compound & symmetry & case & method & result & experiment \\
\hline
Ti4NbS5 & P-6m2 & - & r²SCAN & V/N 15.0 Å^3/atom & - \\
NiS$_3$ & No. 58 & - & r2SCAN+rVV10 & calculated E$_g$ 0.00 eV & - \\
Gd$_3$WO$_6$Cl$_3$ & No. 176 & - & r²SCAN & theoretical density 7.45 g/cm³; energy relative to competing phases -13 meV atom⁻¹; cohesive energy E$_c$ 6.24 eV per atom & - \\
Sr2CuRuO6 & Cm & - & r²SCAN & V/N 11.9 Å^3/atom & - \\
rocksalt muriate of potash & - & - & r2SCAN0 & formation energy per atom -2.26 eV per atom & formation enthalpy -2.264 eV/atom (from solid metal and gaseous halogen) \\
strontium orthogermanate & No. 14 & - & r²SCAN & theoretical density 4.96 g/cm³; energy relative to competing phases -51 meV atom⁻¹; cohesive energy E$_c$ 5.44 eV per atom & - \\
NaCu$_2$F$_6$ & No. 76 & - & r²SCAN & V/N 14.3 Å^3/atom & - \\
vanadium(IV) chloride & No. 13 & - & r2SCAN+U+rVV10 & V/N 23.6 Å^3/atom & - \\
CsTl$_2$Cl$_3$ & No. 63 & - & PBE & net spin moment 0.00 Bohr magnetons per atom & - \\
K$_3$CuC$_4$ & No. 166 & - & r²SCAN & net spin moment 0.00 Bohr magnetons per atom & - \\
KRh$_2$O$_4$ & No. 6 & - & r²SCAN & maximum local magnetic moment 0.08 Bohr magnetons; μ_0M_s 0.00 T; abs(P(E$_F$)) 0.0 %; energy of the lowest non-ferromagnetic order relative to the ferromagnetic state 0.0 meV per magnetic atom & - \\
B$_6$P$_2$O$_{11}$ & No. 5 & - & PBE & theoretical density 1.22 g/cm³; energy relative to competing phases 89 meV atom⁻¹; cohesive energy E$_c$ 6.25 eV per atom & - \\
PtC$_2$O$_2$Cl$_2$ & No. 63 & gap: HSE06, wavelength: 589, thickness: 500 & r2SCAN+D4 with independent particles and HSE06's gap, at long wavelengths & static refractive index in the independent-particle approximation 1.78; static birefringence Δn (IPA) 0.248 & - \\
ZrMoSb$_4$ & No. 8 & - & r²SCAN & V/N 23.4 Å^3/atom & - \\
Sr$_2$SnWO$_6$ & No. 14 & - & r2SCAN+U & net spin moment 0.00 Bohr magnetons per atom & - \\
plumbous sulfate & No. 88 & - & HSE06 & calculated E$_g$ 5.42 eV & - \\
KAuSe & No. 63 & - & r²SCAN & V/N 30.0 Å^3/atom & volume 29.27 Å³/atom (diffraction) \\
CrTiN$_2$ & No. 123 & - & PBE & V/N 9.2 Å^3/atom & - \\
Tl$_2$Cu$_2$PdO$_4$ & No. 139 & - & r2SCAN+rVV10 & theoretical density 7.71 g/cm³; energy relative to competing phases 150 meV atom⁻¹; cohesive energy E$_c$ 3.80 eV per atom; DOS at E$_F$ 0.39 per eV per atom & - \\
AlCr(BO3)2 & R-3 & double counting: following, kelvin: 600 & PBEsol+DMFT at 600 K & share of the density of states projected onto magnetic ions at the poorer gap edge in dynamical mean-field theory (0 if there is no gap or a wide band sets it) 79 %; average long-lived magnetic moment of the Cr atoms from DMFT 3.0 Bohr magnetons & - \\
MgPd2Cd & P4/mmm & - & r²SCAN & theoretical density 8.92 g/cm³; cohesive energy E$_c$ 3.34 eV per atom; DOS at E$_F$ 0.24 per eV per atom & - \\
W$_9$O$_{25}$Cl$_4$ & No. 38 & - & r²SCAN & V/N 16.0 Å^3/atom & - \\
W$_2$MnB$_6$ & No. 63 & - & PBE & net spin moment 0.06 Bohr magnetons per atom & - \\
CsUO$_3$I & No. 63 & - & r²SCAN & B$_0$ 24 GPa & - \\